{"compound": "SiGe", "space_group": "C2/c", "method": "GFN1-xTB (tight binding)", "theoretical direct gap Eg,dir [eV]": 0.401}
{"compound": "Mg2CdZn2O5", "space_group": "R3m", "system": "R3m ordered phase, 10% dissimilar pairs", "method": "PBEsol+D3", "remark": "doubtful: it includes the strain energy of another functional's geometry", "energy measured from that of the R3m ordering with an unlike-pair fraction of 40% [meV per atom]": -1.197}
{"compound": "Sn7C", "space_group": "P-43m", "system": "-1.5% biaxial strain in the (001) plane", "method": "r2SCAN", "theoretical bandgap energy [eV]": 0.00}
{"compound": "WMo2VS8", "space_group": "Imm2", "system": "-3.6% biaxial strain in the (010) plane", "method": "GFN1-xTB (tight binding)", "remark": "doubtful: it relaxed to a cell whose proportions differ from the given one's by over 8%", "volume [Å³ per atom]": 15.9}
{"compound": "cubic BaZrO3", "space_group": "Pm-3m", "system": "started as P4mm", "method": "PBE", "frequency of the lowest Γ-point optical mode (negative values denote imaginary frequencies) [1/cm]": 98.40, "direction-averaged optical dielectric constant": 4.877, "static refractive index n(0) averaged over directions": 2.208, "linear birefringence (e-ray index minus o-ray index)": 0.000, "experimental value": "electronic permittivity = 4"}
{"compound": "CaZn2NSb", "space_group": "Pmmm", "system": "under an applied pressure of 4.5 GPa", "method": "revTPSS", "density of states within about 0.2 eV of the Fermi energy [states/eV per atom]": 0.273}
{"compound": "InGaP2", "space_group": "P3m1", "method": "PET-OMat-S (machine-learned potential)", "G_VRH [GPa]": 37.30, "Young's modulus E in the Hill approximation [GPa]": 94.06, "C11 [GPa]": 116.8, "C12 [GPa]": 45.37, "C13 [GPa]": 30.01, "C33 [GPa]": 145.8}
{"compound": "CdMnO2", "space_group": "R-3m", "system": "-1.2% biaxial strain parallel to (0001)", "method": "PBE", "unit-cell edge length a [angstrom]": 3.225, "unit cell dimension c [angstrom]": 16.26, "mass per unit volume [g cm⁻³]": 6.780, "⟨dNN⟩ [angstrom]": 2.264, "shortest center-to-vertex distance in the Mn coordination polyhedron [angstrom]": 2.222, "maximum distance from Mn to its first-shell neighbors [angstrom]": 2.222}
{"compound": "cubic La2O3", "method": "PBEsol", "volume [Å³ per atom]": 17.9, "experimental value": "volume = 18.62 Å³/atom (diffraction)"}
{"compound": "In2AlN3", "space_group": "Cmc21", "system": "+2.25% biaxial strain parallel to (100)", "method": "PBEsol+D3", "conduction-band effective mass [m_0]": 0.09}
{"compound": "PbCdSSe", "space_group": "R3m", "method": "PBEsol0", "theoretical direct gap Eg,dir [eV]": 2.567}
{"compound": "open-framework Si (Si24)", "system": "-1.5% biaxial strain parallel to (100)", "method": "PBEsol", "conduction-band effective mass [m_0]": 0.28, "experimental value": "unstrained Si (phase not stated): electron mass = 0.19 m_e (smallest effective mass)"}